Computed values

crystal & symmetry & case & method & remark & cell volume per atom [A^3/atom] & measured \\
\hline
AlBNAs & R3m & - & r²SCAN+rVV10 & - & 12.7 & - \\
Cr3P & I-42m, tetragonal & - & DFT-PBEsol & - & 11.1 & - \\
lanthanum lutetium oxide (LaLuO3) & P3m1, trigonal & ε_biax = +1% in the (0001) plane & DFT-PBEsol & - & 14.4 & - \\
Ga5PAs4 & I-4m2 & - & MACE-MPA-0 (machine-learned potential) & - & 23.1 & - \\
MnOsSn & P63/mmc, hexagonal & - & DFT-PBEsol & - & 15.8 & - \\
TiHfCN & P4/mmm & +0.5% biaxial strain in the (001) plane & DFT (LDA) & - & 10.6 & - \\
face-centered cubic cobalt metal & - & - & optB86b-vdW & - & 10.6 & volume = 11.17 Å³/atom (diffraction) \\
hexagonal iron monotelluride & P63/mmc, hexagonal & - & DFT-r2SCAN & doubtful & 17.2 & volume = 17.67 Å³/atom (diffraction) \\
TiTaCu6 & Pmm2, orthorhombic & - & DFT-PBEsol & - & 12.7 & - \\
cobalt diiodide (CoI2) & P-3m1, trigonal & at a pressure of 0.5 GPa & rev-vdW-DF2 & - & 26.2 & - \\
Hg2SeTe & R3m & at 3 GPa & Stillinger-Weber (force field) & - & 29.0 & - \\
ZrSi5N8 & Pm, monoclinic & - & PET-MAD-S 1.6 (machine-learned potential) & - & 11.5 & - \\
SnWO5 & Pm, monoclinic & ε_biax = +0.8% in the (001) plane & SevenNet-l3i5 (machine-learned potential) & - & 14.5 & - \\
ilmenite-type magnesium metastannate & R-3, rhombohedral & at a pressure of 3 GPa & DFT-PBEsol & - & 11.1 & - \\
CoNiCuAl3 & Cmcm, orthorhombic & - & DFT-PBEsol & - & 12.2 & - \\
platinum (Pt) & - & ε_biax = -0.5% in the (001) plane & rev-vdW-DF2 & - & 15.4 & unstrained Pt (Fm-3m): volume = 15.08 Å³/atom (diffraction) \\
Cd2ZnSTe2 & Imm2, orthorhombic & ε_biax = +2% in the (001) plane & Stillinger-Weber (force field) & - & 29.3 & - \\
HgCdSTe & R3m, rhombohedral & - & Stillinger-Weber (force field) & - & 29.0 & - \\
ordered Ga0.5Al0.5P & P-4m2, tetragonal & [001] axis strained uniaxially by +0.75% & DFT (LDA) & - & 20.1 & - \\
WMo3S6Se2 & Cm & at 3 GPa & DFT (LDA) & - & 16.9 & - \\
GeSi2O6 & C222, orthorhombic & - & DFT (LDA) & - & 14.1 & - \\
PbSiGe2 & P-4m2, tetragonal & chemically ordered, P-4m2 & PET-OMAD-S (machine-learned potential) & - & 25.9 & - \\
HfTi2GeO8 & Pmmm & - & SevenNet-l3i5 (machine-learned potential) & - & 11.0 & - \\
ordered Sc0.5Al0.5N & C2/m, monoclinic & - & PET-OMat-S (machine-learned potential) & - & 10.1 & - \\